Calculated properties

Be2C [Fm-3m, cubic] by rSCAN => cell volume per atom 6.7 Å³/atom [measured: volume 6.77 Å³/atom (diffraction)]
Nowotny–Juza CdLiP by PET-OMat-S+D3(BJ) (machine-learned potential) => cell volume per atom 18.2 Å³/atom
Zn2CaAs2 [P-3m1, trigonal], external pressure of 4 GPa by PET-OMAD-S+D3(BJ) (machine-learned potential) => cell volume per atom 18.4 Å³/atom [measured: Zn2CaAs2 (P-3m1) at ambient pressure: volume 21.03 Å³/atom (diffraction)]
MoSiC2 [P-4m2, tetragonal] by DFT (PBEsol) => cell volume per atom 11.5 Å³/atom
Heusler SnNi2Li by DFT-LDA => cell volume per atom 12.5 Å³/atom [measured: volume 13.25 Å³/atom (diffraction)]
L12 In3Y, external pressure of 4 GPa by DFT (PBEsol) => cell volume per atom 22.5 Å³/atom [measured: In3Y (Pm-3m) at ambient pressure: volume 24.33 Å³/atom (diffraction)]
AgMo [Pmma, orthorhombic] by vdW-DF => cell volume per atom 17.4 Å³/atom
antifluorite Li2S [Fm-3m, cubic], -1% uniaxial deformation along [111] by PET-OMAD-S (machine-learned potential) => cell volume per atom 14.9 Å³/atom [measured: unstrained Li2S (Fm-3m): volume 15.62 Å³/atom (diffraction)]
rocksalt BaS by DFT (PBE) => cell volume per atom 33.4 Å³/atom [measured: volume 32.58 Å³/atom (diffraction)]
AlAs, -1% uniaxial deformation along [111] by GFN1-xTB (tight binding) => cell volume per atom 21.6 Å³/atom [measured: unstrained AlAs (F-43m): volume 22.67 Å³/atom (diffraction)]
L12 Pd3Ti, +0.8% uniaxial deformation along [001] by vdW-DF-cx => cell volume per atom 14.5 Å³/atom [measured: unstrained Pd3Ti (Pm-3m): volume 13.94 Å³/atom (diffraction)]
rock-salt ZrC [Fm-3m] by TPSS => cell volume per atom 13.1 Å³/atom [measured: volume 12.98 Å³/atom (298 K, diffraction)]